DFT results

Experiment gives InSe (layered, R3m) an electron affinity of 4.45 eV (few layers). With PBE+D3(BJ), we obtain for a two-dimensional crystal of monoclinic InSe (4 layers) a CBM depth below vacuum of 4.18 eV.